Calculated properties

## Ag2TaHf5 [P-4m2]
DFT (PBEsol) results
heat of formation: 0.04 eV per atom

## TiZrSn2S4Se4 [P-1]
rev-vdW-DF2 results
heat of formation: -0.84 eV per atom

## Tl3Sb2AsTe6 [C2/m]
SOGGA results
heat of formation: -0.15 eV per atom

## Y6AlTe2 [P-62m]
DFT (PBEsol) results
heat of formation: -0.73 eV per atom

## Al2PtBa [R3m]
DFT (PBEsol) results
heat of formation: -0.69 eV per atom

## Mg4YCu2 [R-3m]
DFT (PBEsol) results
heat of formation: -0.08 eV per atom

## MgGeN2 [I-42d]
PET-OMAD-S (machine-learned potential) results
heat of formation: -0.69 eV per atom

## YHBrI [P-3m1]
MS0 results
remark: doubtful: it includes the strain energy of another functional's geometry
heat of formation: -1.57 eV per atom

## MgCa2O3 [P-3m1]
DFT (PBEsol) results
heat of formation: -2.89 eV per atom

## Sn2Ca6NF [Fm-3m]
HSE06 hybrid DFT results
heat of formation: -1.32 eV per atom

## Al2Mo2Ti [P4/mbm]
r2SCAN meta-GGA results
heat of formation: -0.28 eV per atom

## Au6La2Ca [P6/mmm]
vdW-DF2 results
remark: doubtful: it includes the strain energy of another functional's geometry
heat of formation: -0.76 eV per atom

## Cu4C4N4TeSeS2 [Cm]
HSE06 hybrid DFT results
heat of formation: 0.19 eV per atom

## MoVW2S2Te5Se [P1]
PET-MAD-S 1.6 (machine-learned potential) results
remark: doubtful: it includes the strain energy of another functional's geometry
heat of formation: -0.46 eV per atom

## In3AlPt4Ta4 [P-43m]
PET-OMat-S (machine-learned potential) results
heat of formation: -0.45 eV per atom

## LaRb3Cl6 [C2/m]
r2SCAN+D3(BJ)-ATM+SOC results
remark: doubtful: it includes the strain energy of another functional's geometry
heat of formation: -2.50 eV per atom

## Cu4Pd4Pt [I4/mmm]
optPBE-vdW results
remark: doubtful: it includes the strain energy of another functional's geometry
heat of formation: -0.08 eV per atom

## HfTiNbSi6 [Imm2]
r2SCAN+SOC results
remark: doubtful: it includes the strain energy of another functional's geometry
heat of formation: -0.34 eV per atom

## rutile-type PdF2 [P42/mnm]
DFT (PBEsol) results
heat of formation: -1.02 eV per atom
expt.: formation enthalpy -495 kJ/mol (at 298 K, by solution calorimetry)

## ReSeTe [F-43m]
DFT-LDA results
remark: doubtful: it includes the strain energy of another functional's geometry
heat of formation: -0.27 eV per atom

## Al2MgSe3S [Cm]
HSE06 hybrid DFT results
heat of formation: -1.17 eV per atom

## VPtS4 [C2/m], sheet, 1 layer
r2SCAN+rVV10 results
heat of formation: -0.71 eV per atom

## HAlSeO5 [C2/c]
HSE06 hybrid DFT results
heat of formation: -1.52 eV per atom

## Hg2CdS3 [Cmc21]
rSCAN results
remark: doubtful: it includes the strain energy of another functional's geometry
heat of formation: -0.40 eV per atom